Computed values

According to PET-OMat-S (machine-learned potential), AlScSb₂ [P3m1] has a bulk elastic modulus of 42 GPa. At the WC level, WTaB₄ [P6̄m2] (using the ZrWB₄ cell parameters) shows a near-Fermi-level density of states (DOS, window half-width ≈ 0.4 eV) of 0.264 states/eV per atom. At the PBE+D3 level, Cu shows a mean atomic volume of 11 Å³ per atom. Experimentally, it has a volume of 11.81 Å³/atom (diffraction). At the PBEsol level, FeMnP₂ [Cm] shows a formation enthalpy of -0.8 eV atom⁻¹. According to PET-OMat-S (machine-learned potential), Al₂Ta₅C₃ [R3̄m] has an elastic tensor component C44 of 149.9 GPa, a Poisson's ratio (Voigt–Reuss–Hill average) of 0.247, a longitudinal wave speed c_L in a polycrystal of 5.582 km/s, an isotropic aggregate V_S of 3.236 km/s and a Debye temperature derived from elastic moduli of 444.8 K. At the WC level, SnHf₃O₈ [P4̄m2] shows a conduction-band effective mass of 0.43 m0. At the PBEsol level, SnZrSr₂O₆ [Amm2] (remark: without LO-TO splitting) shows a maximum zone-center phonon frequency (no LO-TO splitting) of 775 cm^-1. According to r²SCAN, ReMgSr₂S₆ [Fm3̄m] has a mean atomic volume of 22 Å³ per atom. At the PBE level, ScSbS3 [Immm] (at 4 GPa) shows a length of lattice vector a of 3.616 Å, a b of 5.100 Å, a unit-cell parameter c of 22.21 Å, a density of 4.262 g/cm^3, an average nearest-neighbor distance of 2.577 Å and an average nearest-neighbor distance at the 6-coordinate S site of 2.785 Å. At the PBEsol level, CoMnSb [I-4m2] (remark: not the ground state) shows a near-Fermi-level density of states (DOS, window half-width ≈ 0.4 eV) of 0.856 states/eV per atom and a largest local spin magnetic moment μ_spin of 3.221 Bohr magnetons. According to PBEsol, ordered MgSe₀.₂₅Te₀.₇₅ [Pm] (remark: without LO-TO splitting) has a maximum zone-center phonon frequency (no LO-TO splitting) of 282 cm^-1. At the Stillinger-Weber (force field) level, HgCdSeTe [Pm] shows a relative energy E_rel (reference: Pmm2 ordering) of 0.357 meV/atom. According to PBE, SnFeCu₂ [Amm2] has a distance from Cu to its farthest first-shell neighbor of 2.979 Å. At the BLYP level, Ga2PSb [P3m1] (+1% biaxial strain in the (0001) plane) shows a mean atomic volume of 28 Å³ per atom. At the PBE level, NbTaTiN₃ [C2/m] (remark: doubtful: it includes the strain energy of another functional's geometry) shows a relative energy E_rel (reference: Imm2 ordering) of 1.652 meV/atom. According to r2SCAN+SOC, t-ZrO₂ ((001)-plane biaxial strain: -1.5%) has a strain energy per atom of 9.392 meV/atom and a mean biaxial stress (tension positive) of -9.056 GPa. According to PBEsol, NbLiSe₃ [C2/m] has a formation enthalpy of -0.8 eV atom⁻¹. At the PET-MAD-S 1.6+D3(BJ) (machine-learned potential) level, ordered In₀.₅Ga₀.₅S₀.₂₅Se₀.₇₅ [P3m1] ((0001)-plane biaxial strain: -2%) (remark: without LO-TO splitting) shows a maximum zone-center phonon frequency (no LO-TO splitting) of 319 cm^-1. According to LAK, Al₂NP [R3m] (remark: doubtful: the gap is so narrow that the bands may be inverted) has a conduction-band effective mass of 0.23 m0. At the GFN1-xTB (tight binding) level, GeSi₆C₇ [R3m] shows a mean atomic volume of 11 Å³ per atom. At the r²SCAN level, ordered Hg₀.₅Zn₀.₅Se [P3m1] ((0001)-plane biaxial strain: -0.8%) shows an ε_zz (z normal to the (0001) plane) of 0.611 %. At the LDA level, WSe₃ [P4̄2₁m] shows a near-Fermi-level density of states (DOS, window half-width ≈ 0.4 eV) of 0.614 states/eV per atom. At the PBEsol level, Ag₃Pd₃Mn₂ [I4mm] shows a near-Fermi-level density of states (DOS, window half-width ≈ 0.2 eV) of 0.343 states/eV per atom, an electron spin polarization in an energy window around E_F of -7.95 % and a largest local spin magnetic moment μ_spin of 3.978 Bohr magnetons. At the PBE level, alpha-quartz SiO2 [P3221] shows a lowest zone-center optical phonon frequency (negative if imaginary) of 112.3 cm^-1, an average electronic part of the relative permittivity of 2.418, a zero-frequency electronic refractive index (directional average) of 1.555 and a n_e − n_o of 0.010. In the lab, it shows an electronic permittivity of 2.4 (α-quartz), a refractive index of 1.544 (quartz, at 589 nm, birefringent) and a size of the birefringence of 0.009 (quartz, amethyst quartz). According to PBE, Mn₃MgNa₂O₈ [R3̄m] has a conduction-band effective mass of 1.52 m0. At the MACE-MPA-0 (machine-learned potential) level, AlAgPtRu₂ [I4mm] (+3% uniaxial strain parallel to [110]) shows a mean atomic volume of 15 Å³ per atom. According to rVV10, BN [Fmm2] (-2.4% uniaxial strain parallel to [100]) has a hole effective mass m_h* harmonically averaged over directions of 0.925 m0, a strain energy per atom of 14.21 meV/atom and a uniaxial stress (tension positive) of -20.75 GPa. According to PET-OMAD-S (machine-learned potential), PbCsClBr₂ [P4/mmm] has a mean atomic volume of 39 Å³ per atom. At the PBEsol level, CrFeCo4Ge2 [R-3m] (-1% biaxial strain in the (0001) plane) shows an ε_zz (z normal to the (0001) plane) of 0.646 %. At the BLYP level, cubic perovskite ZnRbF₃ [Pm3̄m] (sheared by +2.25% between the [110] and [001] axes) shows a strain energy per atom of 0.873 meV/atom and a shear stress σ_s of 0.828 GPa. According to r²SCAN, ordered Sn₀.₅Si₀.₅O₂ [F4̄3m] has a conduction-band effective mass of 0.51 m0. At the PBEsol level, a 2D slab of InTe shows a valence band maximum below the vacuum level of 5.4 eV.